{"compound": "InGaN2", "space_group": "P-4m2", "method": "GGA-PBEsol", "minimum optical phonon frequency ω_min at the Γ point (imaginary modes negative) [1/cm]": 146.0}
{"compound": "MoNi", "space_group": "R-3m", "method": "LDA", "N(E) within ~0.2 eV of E_F [states/eV per atom]": 1.173, "Fermi-surface average of v_F [10⁵ m/s]": 4.304}
{"compound": "Ti8Si5Ge3", "space_group": "Cm", "method": "GGA-PBE", "volume [Å³/atom]": 15}
{"compound": "Cd2GaTaP4", "space_group": "Pmm2", "method": "GGA-PBEsol", "minimum optical phonon frequency ω_min at the Γ point (imaginary modes negative) [1/cm]": 35.62}
{"compound": "PtCdC2", "space_group": "P4/nmm", "method": "GGA-PBE", "remark": "doubtful", "distance from cadmium to the closest atom in its first coordination shell [Å]": 2.198, "maximum first-shell bond length around cadmium [Å]": 2.198}
{"compound": "Ti2S3Se", "system": "sheet, +2% uniaxial strain along a shortest lattice vector", "method": "GGA-PBE", "remark": "doubtful", "valence band maximum below the vacuum level [eV]": 6.5}
{"compound": "TaSbO5", "space_group": "I4mm", "system": "at 3 GPa", "method": "GGA-PBEsol", "volume [Å³/atom]": 18}
{"compound": "FeScO3", "space_group": "R32", "method": "GGA-PBEsol", "Voigt–Reuss–Hill shear modulus [GPa]": 76.20, "E_VRH [GPa]": 201.4, "largest on-site spin moment [μ_B]": 3.453, "experimental value": "FeScO3 (R3c): ordered moment = 3.71 μB (for Fe, 5 K, neutron powder diffraction)"}
{"compound": "Al4Se3S", "space_group": "P3m1", "system": "in the unit cell of Ga4Se3S", "method": "PBE+D3(BJ)", "average nearest-neighbor distance ⟨d_NN⟩ [Å]": 2.433, "mean distance between the aluminum site and the 4 closest atoms [Å]": 2.464}
{"compound": "Ni8CO", "space_group": "P4/mmm", "system": "+3% [001] uniaxial strain", "method": "GGA-PBEsol", "mean strain normal to the load axis [%]": -0.716}
{"compound": "Rb2LiRhF6", "space_group": "P-3m1", "method": "GGA-PBE", "remark": "doubtful", "hole effective mass (harmonic mean over directions) [m_0]": 8.523}
{"compound": "ZrTiTaN3", "space_group": "P3m1", "method": "GGA-PBEsol", "density ρ [g/cm^3]": 9.537, "average nearest-neighbor distance ⟨d_NN⟩ [Å]": 2.171, "lattice constant a [Å]": 3.098, "unit cell dimension c [Å]": 7.582, "mean distance between the tantalum site and the 6 closest atoms [Å]": 2.180}
{"compound": "LuAg2", "space_group": "I4/mmm", "system": "on the lattice of ScAg2", "method": "GGA-PBEsol", "average nearest-neighbor distance ⟨d_NN⟩ [Å]": 2.864, "mean distance between the lutetium site and the 10 closest atoms [Å]": 2.896}
{"compound": "Cd2SSe", "space_group": "P3m1", "system": "-2.4% biaxial strain in the (0001) plane", "method": "PBE+D3(BJ)", "volume [Å³/atom]": 26}
{"compound": "LuYIn4Ga2", "space_group": "Pmm2", "system": "+1% biaxial strain in the (001) plane", "method": "GGA-PBEsol", "N(E) within ~0.2 eV of E_F [states/eV per atom]": 0.405, "strain energy [meV per atom]": 1.440, "average of the two in-plane principal stresses (tension taken as positive) [GPa]": 1.220}
{"compound": "antipolar orthorhombic ZrO2", "method": "rigid-ion Morse (force field)", "energy relative to the fluorite phase [meV per atom]": -5.64}
{"compound": "willemite-II Si3N4", "system": "+0.8% [001] uniaxial strain", "method": "PET-MAD-S 1.6+D3(BJ) (machine-learned potential)", "volume [Å³/atom]": 10, "experimental value": "unstrained Si3N4 (P63/m): volume = 10.40 Å³/atom (295 K, diffraction)"}
{"compound": "TbH2", "space_group": "Fm-3m", "system": "-2.25% biaxial strain in the (111) plane", "method": "LDA (VWN)", "remark": "not the ground state", "magnetization M [Bohr magnetons per atom]": 2.0}
{"compound": "Na2Si2O5", "space_group": "Ccc2", "system": "+1% biaxial strain in the (001) plane, other dimensions held", "method": "GGA-PBE", "electron effective mass [m_0]": 0.51}
{"compound": "BiSbTe2", "space_group": "P3m1", "system": "under biaxial strain of -1.2% in the (0001) plane", "method": "MACE-MPA-0+D3(BJ) (machine-learned potential)", "volume [Å³/atom]": 32}
{"compound": "Pb2CGe", "space_group": "R3m", "system": "in the unit cell of Sn2CGe", "method": "GGA-PBE", "average nearest-neighbor distance ⟨d_NN⟩ [Å]": 2.362, "mean first-shell distance at the Pb site [Å]": 2.334}
{"compound": "CsRbFe4As4", "space_group": "C2/m", "system": "moments aligned ferromagnetically", "method": "GGA-PBEsol", "N(E) within ~0.2 eV of E_F [states/eV per atom]": 0.836, "spin polarisation in the vicinity of the Fermi level [%]": -65.22, "largest on-site spin moment [μ_B]": 0.856}
{"compound": "Ba2GaSbO6", "space_group": "P4/mmm", "method": "LDA", "volume [Å³/atom]": 13}
{"compound": "VSe2", "system": "sheet, +1% uniaxial strain along a shortest lattice vector, other dimensions held", "method": "GGA-PBEsol", "remark": "not the ground state; doubtful", "magnetization M [Bohr magnetons per atom]": 0.1}
{"compound": "RbO", "space_group": "Fm-3m", "method": "r²SCAN", "N(E) within ~0.2 eV of E_F [states/eV per atom]": 3.717, "Fermi-surface average of v_F [10⁵ m/s]": 1.258, "ΔE (vs. P-62m phase) [meV per atom]": 691.2}
{"compound": "CsO3Cl", "space_group": "Pmn2_1", "system": "under biaxial strain of +3% in the (100) plane", "method": "PET-OMAD-S+D3(BJ) (machine-learned potential)", "strain energy [meV per atom]": 2.893, "average of the two in-plane principal stresses (tension taken as positive) [GPa]": 0.801}
{"compound": "YScAlN3", "space_group": "P3m1", "system": "under biaxial strain of -2.4% in the (10-10) plane", "method": "PET-MAD-S 1.6 (machine-learned potential)", "volume [Å³/atom]": 11}
{"compound": "trigonal Te", "system": "ε_biax = +1% in the (0001) plane, all other strains zero", "method": "GGA-PBE", "remark": "doubtful: the gap is so narrow that the bands may be inverted", "electron effective mass [m_0]": 0.06, "experimental value": "unstrained Te (P3121): electron mass = 0.08 m_e (density-of-states)"}
{"compound": "Ca3LaPb8", "space_group": "P-4m2", "method": "PET-OMat-S (machine-learned potential)", "remark": "without LO-TO splitting", "highest Γ-point phonon frequency [1/cm]": 125}
{"compound": "orthorhombic MgSiN2", "space_group": "Pna21", "system": "+2.4% uniaxial strain along [010]", "method": "PET-OMat-S (machine-learned potential)", "strain energy [meV per atom]": 3.945, "axial stress under uniaxial loading (tensile positive) [GPa]": 4.844}
{"compound": "PbGeAs2", "space_group": "R3m", "method": "LDA", "N(E) within ~0.2 eV of E_F [states/eV per atom]": 0.182, "Fermi-surface average of v_F [10⁵ m/s]": 3.867}
{"compound": "Pb2TiSnO6", "space_group": "P4/mmm", "system": "in the unit cell of Ca2TiSnO6", "method": "GGA-PBE", "hole effective mass (harmonic mean over directions) [m_0]": 0.430}